NbSe$_{2}$, ultrathin sheet
functional: DFT (PBE)
lattice parameter along the a axis: 3.473 Å
avg. NN distance r$_{NN}$: 2.615 Å
z$_{max}$ − z$_{min}$ of the atomic positions: 3.358 Å
distance from selenium to the closest atom in its first coordination shell: 2.615 Å
longest Se–neighbour distance in the first coordination sphere: 2.615 Å

hexagonal ReAsF [P$\bar{6}$m2]
functional: PBE+D3(BJ)
lattice parameter along the a axis: 2.826 Å
c-axis lattice parameter: 12.72 Å
density: 10.57 g/cm³
avg. NN distance r$_{NN}$: 2.482 Å
distance from fluorine to the closest atom in its first coordination shell: 2.377 Å
longest F–neighbour distance in the first coordination sphere: 2.377 Å

orthorhombic WVSi$_{2}$ [Pmm2], +1.2% (010) biaxial strain
functional: PBEsol+SOC
density of states within about 0.2 eV of the Fermi energy: 0.613 states/eV per atom
average Fermi velocity: 3.307 10⁵ m/s

Mg4TeSSe2 [Pm]
functional: DFT (PBEsol)
volume: 26.7 Å³/atom

monoclinic WMoS$_{2}$Se$_{2}$ [Pm], +1.5% strain applied along the [100] axis
functional: GFN1-xTB (tight binding)
strain energy: 1.931 meV atom⁻¹
uniaxial normal stress (compression negative): 2.249 GPa

trigonal ZrTa$_{3}$Nb$_{4}$N$_{8}$ [P3m1], -1% (0001) biaxial strain
functional: LAK
density of states within about 0.4 eV of the Fermi energy: 0.207 states/eV per atom

tetragonal AgBiO$_{2}$ [P4mm]
functional: PBE0@PBE
remark: doubtful: the step to a band edge, which was taken from another method's bands, may not hold here
theoretical direct gap E$_{g}$,dir: 2.314 eV

Ge3Pb2C3 [P3m1]
functional: PET-OMat-S (machine-learned potential)
heat of formation: 0.86 eV/atom

monoclinic ordered Ga$_{0.5}$Al$_{0.5}$Sb [Cm], +3.6% strain applied along the [100] axis
functional: SCAN
theoretical band gap E$_{g}$: 0.55 eV

trigonal Cr$_{3}$NiSb$_{4}$ [P$\bar{3}$m1]
functional: DFT (PBEsol)
density of states within about 0.2 eV of the Fermi energy: 0.735 states/eV per atom
spin polarisation of the electronic states near the Fermi level: -8.61 %
largest single-site spin moment (m$_{max}$): 2.724 μ_B

Ru2NiGe2Si [P3m1], at 3 GPa
functional: optB88-vdW
density of states within about 0.2 eV of the Fermi energy: 0.954 states/eV per atom

rhombohedral Ti$_{4}$Y$_{2}$O$_{9}$ [R3]
functional: MACE-MPA-0 (machine-learned potential)
lowest optical phonon frequency at Γ (imaginary shown as negative): -51.51 cm^-1

stannite Cu$_{2}$ZnSnS$_{4}$
functional: MACE-MPA-0 (machine-learned potential)
volume: 20.4 Å³/atom
measured: Cu2ZnSnS4 (I-4): volume 20.02 Å³/atom (293 K, diffraction)

rhombohedral ordered AgCl$_{0.5}$Br$_{0.5}$ [R$\bar{3}$m], +3% (0001) biaxial strain
functional: PET-OMat-S (machine-learned potential)
volume: 23.8 Å³/atom

PtSn4 [Ccce], +1.5% biaxial strain in the (001) plane, other dimensions held
functional: MACE-MPA-0 (machine-learned potential)
strain energy: 4.556 meV atom⁻¹
direction-averaged in-plane stress σ$_{ip}$ (positive for tension): 1.873 GPa

RuRh [R-3m], -1.5% biaxial strain in the (11-20) plane
functional: DFT (PBE)
volume: 13.6 Å³/atom

monoclinic ordered In$_{0.25}$Al$_{0.75}$N [Pm], +4.5% (001) biaxial strain
functional: DFT (PBEsol)
electron effective mass: 0.20 m_e

NiAs-type CuSn
functional: PET-OMAD-S (machine-learned potential)
lowest optical phonon frequency at Γ (imaginary shown as negative): 116.3 cm^-1

SrCoTl4 [Cmcm]
functional: DFT (PBE)
volume: 26.5 Å³/atom

rhombohedral InBNAs [R3m]
functional: DFT (PBEsol)
volume: 14.8 Å³/atom

orthorhombic ordered W$_{0.25}$Mo$_{0.75}$S$_{2}$ [Pmm2]
functional: GFN1-xTB (tight binding)
remark: doubtful: it relaxed to a cell whose proportions differ from the given one's by over 8%
lowest optical phonon frequency at Γ (imaginary shown as negative): 21.80 cm^-1

antifluorite K2ReCl6 [Fm-3m]
functional: WC
remark: doubtful: it includes the strain energy of another functional's geometry
heat of formation: -1.33 eV/atom
measured: formation enthalpy -1333 kJ/mol

TaSbO5 [P2/m]
functional: DFT (PBEsol)
remark: without LO-TO splitting
highest Γ-point phonon frequency: 980 cm^-1

Tb6Cr16GeSi6 [Fm-3m]
functional: DFT (PBE)
heat of formation: -0.11 eV/atom